DFT results

Task: estimate the PET-OMAD-S (machine-learned potential) result for SrCa2Au3 (space group No. 123).
Answer: ΔE_f -0.7 eV per atom

Task: estimate the GAM result for VGa (space group No. 63).
Answer: cell volume per atom 14 A^3/atom

Task: estimate the r²SCAN result for ordered Sn0.4Si0.6 (space group No. 44) (1.5 GPa).
Answer: longest Si–X distance (X = first-shell neighbor) 2.574 angstrom and volume change -2.067 %

Task: estimate the MACE-MPA-0 (machine-learned potential) result for NbRu3 (space group No. 194) (remark: without LO-TO splitting).
Answer: highest phonon wavenumber at q = 0 (without LO–TO splitting) 187 cm^-1

Q: What does GGA-PBEsol give for ScPtPd2 (space group No. 123) (10 GPa) (remark: without LO-TO splitting)?
A: The highest phonon wavenumber at q = 0 (without LO–TO splitting) is 248 cm^-1.

Task: estimate the HSE result for Sr4CoAu (space group No. 123).
Answer: c13 7.92 GPa, c33 45.31 GPa, c44 1.63 GPa, maximum spin magnetic moment on a single atom 2.049 μ_B and Poisson's ratio (Hill) 0.371

Q: What does BLYP give for PdAuIn (space group No. 74)?
A: The cell volume per atom is 23 A^3/atom.

Q: What does AM05 give for Ta2WIr (space group Fm-3m)?
A: The cell volume per atom is 16 A^3/atom.

Q: What does r²SCAN give for Al2BP2As (space group No. 156) (biaxial ε_∥ = -0.5%, (0001) plane)?
A: The out-of-plane strain ε_⊥ for the (0001) orientation is 0.213 %.

Task: estimate the HSEsol result for Pd2B (space group No. 12).
Answer: electronic density of states near the Fermi level (within about 0.2 eV) 0.284 states/eV per atom

Task: estimate the PBEsol+D3(BJ) result for Li10N3Br (space group P-6m2) (+2% biaxial strain in the (0001) plane).
Answer: computed minimum vertical band gap 1.758 eV

Q: What does LAK give for In2WO6 (space group No. 162)?
A: The cell volume per atom is 12 A^3/atom.

Task: estimate the r²SCAN result for PtCoO2 delafossite (+3% (10-10) biaxial strain, out-of-plane dimension fixed).
Answer: frequency of the lowest Γ-point optical mode (negative values denote imaginary frequencies) 155.8 cm^-1

Q: What does MACE-MPA-0 (machine-learned potential) give for GaGe2Sb (space group I-42d) (at 3 GPa) (remark: without LO-TO splitting)?
A: The highest phonon wavenumber at q = 0 (without LO–TO splitting) is 272 cm^-1.

Q: What does mBEEF give for β-BaZn2As2 (remark: doubtful: the gap is so narrow that the bands may be crossed or inverted)?
A: The computed minimum vertical band gap is 0.595 eV.

Task: estimate the r²SCAN result for B3 beryllium selenide (biaxial ε_∥ = -1.2%, (111) plane).
Answer: cell volume per atom 17 A^3/atom

Q: What does GGA-PBEsol give for rhombohedral tetraaluminium tricarbide (+1.8% shear, axes [0001] and [11-20]) (remark: without LO-TO splitting)?
A: The highest phonon wavenumber at q = 0 (without LO–TO splitting) is 857 cm^-1.
Measurements on unstrained Al4C3 (R-3m) find a highest zone-centre phonon of 864.4 cm⁻¹ (powder, Raman).

Q: What does r²SCAN give for chalcopyrite zinc silicon nitride (biaxial ε_∥ = -0.5%, (001) plane)?
A: The cell volume per atom is 10 A^3/atom.

Task: estimate the GGA-PBEsol result for Mo2SnP (space group No. 31) (same cell size and shape as Mo2AsP).
Answer: electron-phonon coupling constant λ 0.653 and electronic mean free path ℓ at 300 K 2.997 nm

Q: What does HSE give for ordered Cd0.25Hg0.5Zn0.25S (space group No. 8) (under uniaxial strain of -1.5% in the [100] direction, other dimensions fixed) (remark: without LO-TO splitting)?
A: The highest phonon wavenumber at q = 0 (without LO–TO splitting) is 319 cm^-1.

Q: What does r²SCAN give for BaNi3Ag2 (space group P6/mmm)?
A: The electronic density of states near the Fermi level (within about 0.2 eV) is 0.908 states/eV per atom.

Q: What does r²SCAN+rVV10 give for ordered Al1.5In0.5SiO5 (space group No. 34)?
A: The computed minimum vertical band gap is 4.822 eV.

Task: estimate the DD-RSH-CAM result for BaAlGaB2O7 (space group No. 146) (-1.2% strain applied along the [11-20] axis).
Answer: computed minimum vertical band gap 8.916 eV

Q: What does HSE give for Sn7Pb (space group No. 215)?
A: The cell volume per atom is 36 A^3/atom.

Q: What does HSE give for ordered In0.25Ga0.25Al0.5Sb0.5As0.5 (space group No. 8)?
A: The computed bandgap energy is 1.0 eV.

Q: What does rev-vdW-DF2 give for Ti2Pt2GeC (space group No. 160)?
A: The m_h* (harmonic average over directions) is 0.511 m0.

Task: estimate the AK13 result for ordered Mg0.5Zn0.5SiP2 (space group No. 82).
Answer: m_h* (harmonic average over directions) 0.467 m0

Q: What does MACE-MPA-0 (machine-learned potential) give for MnPd2Cu (space group No. 225)?
A: The frequency of the lowest Γ-point optical mode (negative values denote imaginary frequencies) is 141.7 cm^-1.

Task: estimate the HSE result for 3R-silver aluminium oxide (+4.5% shear, axes [0001] and [11-20]).
Answer: computed minimum vertical band gap 4.143 eV

Q: What does r²SCAN give for RuAuSn4 (space group No. 123)?
A: The volumetric mass density is 9.383 g/cc, the avg. NN distance r_NN is 2.775 angstrom, the cell length a is 4.574 angstrom, the unit-cell edge length c is 6.537 angstrom and the average of the 8 shortest interatomic distances from the Ru site is 2.756 angstrom.

Q: What does HSE give for ScTiAuGa (space group No. 99) (same cell size and shape as ScTiIrGa)?
A: The computed bandgap energy is 0.0 eV.

Task: estimate the GGA-PBEsol result for CaScZn4 (space group F-43m).
Answer: electronic density of states near the Fermi level (within about 0.2 eV) 0.491 states/eV per atom, VRH shear modulus G 45.10 GPa, E_Hill 111.9 GPa, c11 124.1 GPa, c12 45.91 GPa and c44 49.62 GPa